Formula & Symmetry & Case & experimental value & Method & Remark & Result \\
\hline
diamond-cubic Ge & Fd-3m & (110) surface, 6.1 Å film, hydrogen-capped & - & PBE & - & distance between the film's outermost nuclei other than H 3.970 Å; shortest distance between two atoms other than H 2.470 Å \\
K4ZnPAs & R3m, #160 & - & - & MACE-MPA-0 (machine-learned potential) & - & formation energy -0.43 eV per atom \\
orthorhombic NiGe & Pnma, #62 & (001) face, film 8.8 angstroms in thickness & - & PBEsol & - & density of states within about 0.2 eV of the Fermi level 0.507 states/eV per atom \\
tantalum titanium carbide (Ta2TiC3) & P-3m1, #164 & - & - & PET-OMat-S (machine-learned potential) & - & formation energy -0.76 eV per atom \\
cristobalite-like BPO4 & - & neutral native O interstitial, 48-atom cell, chemical potentials of the pure elements & - & PBE & - & formation energy 2.68 eV \\
MgAu2PbSn2 intermetallic & R3m, #160 & - & - & PET-MAD-S 1.6 (machine-learned potential) & - & formation energy -0.26 eV per atom \\
Nb2CS2 & - & sheet & - & vdW-DF-cx & - & work function 5.58 eV \\
iron tantalum selenide (FeTaSe4) & Cm, #8 & sheet, 1-layer-thick film & - & optB88-vdW & - & density of states within about 0.2 eV of the Fermi level 0.277 states/eV per atom \\
ordered Sn0.25Si0.75 & P3m1, #156 & (11-20) face, film thickness: 6.1 Å, termination: H & - & LDA & - & electron affinity 3.29 eV \\
bismuth ruthenium oxide (BiRuO3) & R3c, #161 & (11-20) face, film 11.6 angstroms in thickness & - & r²SCAN & - & density of states within about 0.2 eV of the Fermi level 0.594 states/eV per atom \\
C54 TiGe2 & Fddd, #70 & (001) face, film 8.8 angstroms in thickness & - & PBE & - & density of states within about 0.2 eV of the Fermi level 0.956 states/eV per atom \\
cobalt nickel germanide (Co3NiGe2) & Pm, #6 & - & - & MACE-MPA-0 (machine-learned potential) & - & formation energy -0.19 eV per atom \\
Ru2FeSn & Fm-3m & (110) surface, 4.3 Å film & - & WC & - & calculated band gap 0.00 eV \\
Fe3Cu intermetallic & Pm-3m, #221 & - & - & PBEsol & doubtful & energy of mixing from Fe and Cu in the Fm-3m structure 86.44 meV/atom \\
gamma-Ge3N4 & - & - & a = 8.213 Å (powder, X-ray diffraction) & PBEsol & - & lattice constant a 8.231 Å \\
VSnS3Se & P2_1/m, #11 & sheet, 1-layer-thick film & - & revPBE & doubtful & work function 5.59 eV \\
copper hafnium phosphide (Cu2HfP2) & P-3m1, #164 & (0001) face, film 12.1 angstroms in thickness & - & PBEsol & - & work function 4.56 eV \\
SiS2 & P2_1/c, #14 & sheet, number of layers: 2 & - & PBE+D3(BJ) & - & ionization potential 6.45 eV \\
Sb2S3 & P-3m1, #164 & - & - & PBE+D3(BJ) & - & hole mass (harmonic mean over directions) 0.611 m_e \\
Li3N-type Na3N & - & O replacing N, 1 of 8 replaced & - & PBE+D3 & doubtful: the cell isn't fully relaxed & substitution energy -4.01 eV \\
cadmium chromium telluride (CdCrTe2) & R3m, #160 & - & - & MACE-MPA-0 (machine-learned potential) & - & volume 34.5 Å³ per atom \\
tantalum vanadium oxide (TaVO5) & P2_1/m, #11 & - & - & PBE & - & shortest distance between two atoms 1.597 Å \\
bcc Ti & - & - & volume 17.68 Å³/atom (298 K, diffraction) & EAM (force field) & - & volume 17.8 Å³ per atom \\
SrC2N2S2 & C2/c & - & - & PET-OMat-S (machine-learned potential) & - & formation energy -0.54 eV per atom \\